Simulation summary

Calculations on tetragonal NiCu3Al4 (space group P4/mmm) with DFT (PBEsol) yield a density of states within about 0.2 eV of the Fermi level of 0.229 states/eV per atom.
Calculations on orthorhombic ReB4 (space group Immm) (under biaxial strain of +2.25% in the (010) plane) with DFT (r2SCAN) yield a density of states within about 0.2 eV of the Fermi level of 0.212 states/eV per atom.
Calculations on monoclinic Sb4As3I3 (space group C2/m) with r²SCAN+rVV10 yield a density of states within about 0.2 eV of the Fermi level of 0.401 states/eV per atom.
Calculations on β-LiAl (space group Fd-3m) (+3% uniaxial strain along [001], other dimensions held) with WC yield a density of states within about 0.2 eV of the Fermi level of 0.175 states/eV per atom and a mean Fermi velocity of 5.843 10⁵ m/s.
Calculations on cubic ordered W0.75Mo0.25 (space group Pm-3n) with revPBE yield a density of states within about 0.2 eV of the Fermi level of 0.341 states/eV per atom.
With DFT (PBE), we obtain for tetragonal Hf2TiN2O (space group I4/mmm) a density of states within about 0.2 eV of the Fermi level of 0.466 states/eV per atom.
With DFT (PBE), we obtain for rhombohedral PbZnSe2 (space group R-3m) a density of states within about 0.2 eV of the Fermi level of 0.038 states/eV per atom.
With DFT-LDA, we obtain for cubic LuAl3 (space group Pm-3m) (lattice parameters set to ScAl3 values) a density of states within about 0.2 eV of the Fermi level of 0.287 states/eV per atom and a mean Fermi velocity of 8.211 10⁵ m/s.
With DFT (PBEsol), we obtain for monoclinic TaWMo6 (space group Pm) (under biaxial strain of +0.5% in the (001) plane) a density of states within about 0.2 eV of the Fermi level of 0.550 states/eV per atom, an energy relative to the unstrained cell of 0.905 meV/atom and a mean in-plane stress, positive in tension of 2.161 GPa.
With PBE+D3(BJ), we obtain for trigonal SnVS2Se2 (space group P-3m1) a density of states within about 0.2 eV of the Fermi level of 0.264 states/eV per atom, a spin polarisation near the Fermi level of 70.88 % and a largest spin moment on one atom of 1.166 μB.
With LDA (VWN), we obtain for trigonal Cu2GaAl2 (space group P3m1) a density of states within about 0.2 eV of the Fermi level of 0.319 states/eV per atom.
With DFT (PBE), we obtain for rhombohedral NbCu (space group R-3m) a density of states within about 0.2 eV of the Fermi level of 0.900 states/eV per atom and a mean Fermi velocity of 5.215 10⁵ m/s.
With LDA (VWN), we obtain for monoclinic VPtSe4 (space group P2/m) a density of states within about 0.2 eV of the Fermi level of 0.518 states/eV per atom, a spin polarisation near the Fermi level of 61.45 % and a largest spin moment on one atom of 1.174 μB.
Calculations on Cu2Sb (space group P4/nmm) (-0.75% biaxial strain in the (001) plane) with WC yield a density of states within about 0.2 eV of the Fermi level of 0.320 states/eV per atom.
Calculations on TiNbMo2 (space group C2/m) with revTPSS yield a density of states within about 0.2 eV of the Fermi level of 1.076 states/eV per atom and a mean Fermi velocity of 4.588 10⁵ m/s.
With SCAN, we obtain for orthorhombic Cs4Ge3S3 (space group Fmm2) (remark: doubtful) a density of states within about 0.2 eV of the Fermi level of 0.267 states/eV per atom.
With LAK, we obtain for rhombohedral BiRuO3 (space group R3c) ([0001], [1-100] shear strain component = +6.75%) a density of states within about 0.2 eV of the Fermi level of 0.625 states/eV per atom.
Calculations on hexagonal Ti4MoN5 (space group P-6m2) with DFT (r2SCAN) yield a density of states within about 0.2 eV of the Fermi level of 0.713 states/eV per atom.
Calculations on Nb2CAs MAX phase (under biaxial strain of -1.5% in the (0001) plane) with DFT (PBEsol) yield a density of states within about 0.2 eV of the Fermi level of 0.379 states/eV per atom, an energy relative to the unstrained cell of 5.943 meV/atom and a mean in-plane stress, positive in tension of -4.162 GPa.
Calculations on ZrAl (space group Pm-3m) (on the lattice of ZrRh) with DFT (PBEsol) yield a density of states within about 0.2 eV of the Fermi level of 1.024 states/eV per atom and a mean Fermi velocity of 3.506 10⁵ m/s.
Calculations on tetragonal HfTaC2 (space group P-4m2) (+2% biaxial strain in (100), no Poisson relaxation) with DFT (PBEsol) yield a density of states within about 0.2 eV of the Fermi level of 0.341 states/eV per atom, a mean Fermi velocity of 5.822 10⁵ m/s, an energy relative to the unstrained cell of 16.05 meV/atom and a mean in-plane stress, positive in tension of 8.566 GPa.
With DFT (PBE), we obtain for orthorhombic TiTaNb2Rh4 (space group Amm2) a density of states within about 0.2 eV of the Fermi level of 0.473 states/eV per atom.
Calculations on SnPbGe2 (space group R3m) with PW91 yield a density of states within about 0.2 eV of the Fermi level of 0.107 states/eV per atom.
With DFT (r2SCAN), we obtain for trigonal Cr4TiCN4 (space group P3m1) a density of states within about 0.2 eV of the Fermi level of 0.426 states/eV per atom, a spin polarisation near the Fermi level of 17.51 % and a largest spin moment on one atom of 0.979 μB.
Calculations on monoclinic ordered Zr0.5Ti0.5CoSi2 (space group Pm) (under biaxial strain of +1% in the (100) plane) with DFT (PBEsol) yield a density of states within about 0.2 eV of the Fermi level of 0.514 states/eV per atom, an energy relative to the unstrained cell of 2.613 meV/atom and a mean in-plane stress, positive in tension of 3.151 GPa.
Calculations on monoclinic ordered Zr0.25Ti0.75Si0.75Ge0.25 (space group Pm) with DFT (PBE) yield a density of states within about 0.2 eV of the Fermi level of 0.309 states/eV per atom.
With optB88-vdW, we obtain for TiW2Ta2 (space group Cm) (-3.6% uniaxial strain along [001]) a density of states within about 0.2 eV of the Fermi level of 1.129 states/eV per atom.
Calculations on monoclinic Fe2CoNi (space group P2/m) with DFT-LDA yield a density of states within about 0.2 eV of the Fermi level of 1.491 states/eV per atom, a mean Fermi velocity of 2.256 10⁵ m/s, a spin polarisation near the Fermi level of 10.28 % and a largest spin moment on one atom of 1.899 μB.
Experiment gives SrCr2As2 (I4/mmm) an ordered moment of 1.9 μB (for Cr, give or take 0.1, at 12 K, by neutron diffraction, on a polycrystal). With DFT (PBE), we obtain for tetragonal SrCr2As2 (space group I4/mmm) (uniaxial strain ε = +2.4% along [001]) a density of states within about 0.2 eV of the Fermi level of 0.660 states/eV per atom, a largest spin moment on one atom of 2.453 μB, an energy relative to the unstrained cell of 1.834 meV/atom and a uniaxial stress, positive in tension of 1.299 GPa.
With DFT (PBE), we obtain for hexagonal La2Cu2I (space group P-6m2) a density of states within about 0.2 eV of the Fermi level of 0.747 states/eV per atom.
With DFT (r2SCAN), we obtain for WCO4 (space group F-43m) (at 1.5 GPa) a density of states within about 0.2 eV of the Fermi level of 0.595 states/eV per atom.
Calculations on NiAs-type MoN (under biaxial strain of +1.5% in the (11-20) plane) with DFT (PBEsol) yield a density of states within about 0.2 eV of the Fermi level of 0.491 states/eV per atom, a mean Fermi velocity of 6.743 10⁵ m/s, an energy relative to the unstrained cell of 10.44 meV/atom and a mean in-plane stress, positive in tension of 11.36 GPa.